First-principles data

| compound | symmetry | system | method | remark | result | experiment |
|---|---|---|---|---|---|---|
| MoRu2Si | P4/mmm | - | DFT (PBEsol) | - | elastic constant C13 229.9 GPa; elastic constant C33 424.7 GPa; elastic constant C44 163.5 GPa; Drude plasma energy (mean over directions) 6.329 eV; Drude plasma energy (in the basal plane) 7.066 eV; Drude plasma energy (along c) 4.504 eV | - |
| Fe2CrCSn | P4/mmm, #123 | - | DFT (PBEsol) | - | transverse speed of sound in a polycrystal 3.645 km/s; elastic Debye temperature 536.6 K | - |
| ordered ScTe0.5Se0.5 | P-6m2, #187 | +4.5% uniaxial strain parallel to [0001] | rSCAN | - | volume 23 Å³/atom | - |
| Ti6InSn | P-6m2 | on the lattice of Ti6InGe | HSE06 hybrid DFT | - | calculated band gap 0.0 eV | - |
| CaC2N2Se2 | C2/c | +2.4% uniaxial strain along [010] | HSE06 hybrid DFT | - | longest distance from N to its first shell of neighbours 1.171 Å | - |
| Ti4Bi2O11 | C2/m, #12 | +1% uniaxial strain parallel to [010] | DFT (PBEsol) | without LO-TO splitting | highest zone-center phonon frequency 881 cm-1 | - |
| Na3TaSeS3 | Cm | - | HSE06 hybrid DFT | doubtful | hole mass (harmonic mean over directions) 2.039 m_e | - |
| Mg6CdO7 | R-3m | - | DFT (PBEsol) | without LO-TO splitting | highest zone-center phonon frequency 664 cm-1 | - |
| paramontroseite VO2 | Pnma | -1.2% biaxial strain in the (010) plane | optB86b-vdW+SOC | - | density of states within about 0.4 eV of the Fermi level 0.528 states/eV per atom; largest spin moment on one atom 1.019 μB; largest orbital moment on one atom, in size 0.024 μB | - |
| GaNaAs | C2/m, #12 | under biaxial strain of -3% in the (001) plane, other dimensions fixed | r2SCAN meta-GGA | - | energy relative to the unstrained cell 14.15 meV/atom; mean in-plane stress, positive in tension -3.510 GPa | - |
| Cd2SrC3N6 | C2/m, #12 | - | r2SCAN meta-GGA | - | bulk modulus 84 GPa | - |
| ordered Mg0.25Hg0.75Te | P-43m, #215 | - | r2SCAN meta-GGA | - | transverse speed of sound in a polycrystal 1.429 km/s; elastic Debye temperature 146.0 K | - |
| Rb2TeS2 | Cmc21, #36 | - | DFT-LDA | doubtful: it includes the strain energy of another functional's geometry | formation energy -0.9 eV/atom | - |
| Al2Ru2Ge | P-3m1, #164 | - | DFT-LDA | doubtful: it includes the strain energy of another functional's geometry | formation energy -0.4 eV/atom | - |
| Al2S2IBr | Cm | - | rev-vdW-DF2 | doubtful | mean electron effective mass 0.54 m_e | - |
| NiO2F | C2221, #20 | - | DFT (PBEsol) | - | density of states within about 0.2 eV of the Fermi level 0.560 states/eV per atom; shear modulus (Hill average) 45.06 GPa; Young's modulus (Hill average) 117.5 GPa; Poisson's ratio (Hill average) 0.304; longitudinal speed of sound in a polycrystal 5.735 km/s; transverse speed of sound in a polycrystal 3.043 km/s | - |
| ordered Mg0.5Zn0.5Se | Cm, #8 | - | r2SCAN meta-GGA | - | volume 24 Å³/atom | - |
| YCoZnAl2 | I4mm | - | r2SCAN meta-GGA | - | density of states within about 0.2 eV of the Fermi level 0.738 states/eV per atom | - |
| Ba4Zn | I4/mmm | - | DFT-LDA | doubtful: it includes the strain energy of another functional's geometry | formation energy 0.0 eV/atom | - |
| Nb2CN | Amm2, #38 | - | DFT (PBEsol) | - | density of states within about 0.4 eV of the Fermi level 0.390 states/eV per atom | - |
| rhombohedral AlBiO3 | R3c, #161 | - | Hartree-Fock | doubtful | volume 12 Å³/atom | - |
| SnNa2O3 | C2/c, #15 | - | SevenNet-0 (machine-learned potential) | - | volume 15 Å³/atom | - |
| Ni2CuPt3Nb6 | C2/m, #12 | - | DFT (PBEsol) | - | formation energy -0.4 eV/atom | - |
| W2B | I4/mcm, #140 | - | PET-OMat-S (machine-learned potential) | - | volume 12 Å³/atom | volume = 12.26 Å³/atom (diffraction) |
| CsCl-type FeCo | - | (110) plane strained biaxially by +1.2% | HISS | - | net magnetic moment 2.5 μB/atom | unstrained FeCo (ordered CsCl type, Pm-3m): saturation moment per atom = 2.5 μB (298 K, atomically ordered, approximate value) |
| ordered Zr0.5Ti0.5Te2 | P2/m, #10 | under biaxial strain of +2.4% in the (100) plane, other dimensions fixed | LDA+SOC | - | calculated band gap 0.0 eV | - |
| Co2TiTa3 | Fmm2, #42 | - | DFT (PBEsol) | - | calculated band gap 0.0 eV | - |
| AgCd2InS4 | I-42m | at 3 GPa | DFT (PBEsol) | - | calculated smallest direct gap 0.646 eV | - |
| Rh3Ag2Sb | P-3m1 | -1.2% biaxial strain in the (0001) plane | HSE06 hybrid DFT | - | volume 15 Å³/atom | - |
| Ag2AsS3 | Imm2, #44 | (100) plane strained biaxially by -1.5% | r2SCAN meta-GGA | - | lowest optical phonon at the zone centre (negative if imaginary) 38.91 cm⁻¹ | - |
| GaCo4Fe3 | P4/mmm, #123 | - | SevenNet-0 (machine-learned potential) | - | volume 12 Å³/atom | - |
| In2Cu3Ti | P4/mmm, #123 | - | MACE-MPA-0 (machine-learned potential) | - | elastic constant C44 30.86 GPa; Poisson's ratio (Hill average) 0.385; longitudinal speed of sound in a polycrystal 3.716 km/s; transverse speed of sound in a polycrystal 1.607 km/s; elastic Debye temperature 213.2 K | - |